cubic Ag2O: calculated and measured properties

Debye temperature. Measurements give 90 K. Calculations give 48.47 K with RPBE, 91.74 K with MACE-MPA-0 (machine-learned potential), 62.16 K with PBE and 93.75 K with SevenNet-0 (machine-learned potential).

Formation energy. Measurements give -31 kJ/mol, or -0.107 eV/atom (formation enthalpy, cubic, 298 K), -31.04 kJ/mol, or -0.1072 eV/atom (formation enthalpy, 298 K) and -7.2 kcal/mol, or -0.104 eV/atom (formation enthalpy, cubic, 298 K). Calculations give -0.077 eV/atom with WC, -0.181 eV/atom with MACE-MPA-0 (machine-learned potential), -0.148 eV/atom with r²SCAN, -0.103 eV/atom with MACE-MPA-0+D3(BJ) (machine-learned potential), -0.064 eV/atom with HSE06, -0.197 eV/atom with optB88-vdW, -0.09 eV/atom with PBE, -0.15 eV/atom with the learned potential PET-MAD, at its own relaxed structure and not DFT's, -0.129 eV/atom with r2SCAN+rVV10, -0.197 eV/atom with r2SCAN+U, -0.075 eV/atom with PBEsol, -0.066 eV/atom with revPBE, -0.094 eV/atom with SevenNet-l3i5 (machine-learned potential) and -0.134 eV/atom with LDA.

Volume. In the lab it is 17.98 Å³/atom (diffraction). Calculations give 17.69 Å³/atom with SCAN, 18.02 Å³/atom with the learned potential PET-MAD, at its own relaxed structure and not DFT's, 17.86 Å³/atom with revTPSS, 17.35 Å³/atom with PBEsol, 16.71 Å³/atom with LDA, 19.58 Å³/atom with RPBE, 18.28 Å³/atom with SevenNet-l3i5+D3(BJ) (machine-learned potential), 17.57 Å³/atom with MS2, 18.69 Å³/atom with rVV10, 20.03 Å³/atom with vdW-DF, 18.93 Å³/atom with SevenNet-l3i5 (machine-learned potential), 18.57 Å³/atom with PBE, 18.32 Å³/atom with HSE06 and 17.91 Å³/atom with r²SCAN.

Density. Experiment gives 7.2 g/cm³ (cubic, 298 K) and 7.143 g/cm³. Calculations give 7 g/cm³ with HSE06, 7.15 g/cm³ with r²SCAN, 6.906 g/cm³ with PBE, 7.15 g/cm³ with r2SCAN+U, 7.394 g/cm³ with PBEsol and 7.28 g/cm³ with r2SCAN+rVV10.

Lattice constant a. In the lab it is 4.72 Å (cubic, 298 K). Calculations give 4.754 Å with r²SCAN, 4.812 Å with PBE and 4.704 Å with PBEsol.

Cohesive energy. In the lab it is 849.32 kJ/mol, or 2.9342 eV per atom (298 K). Calculations give 3.01 eV/atom with r²SCAN, 2.82 eV/atom with PBE and 3.19 eV/atom with r2SCAN+rVV10.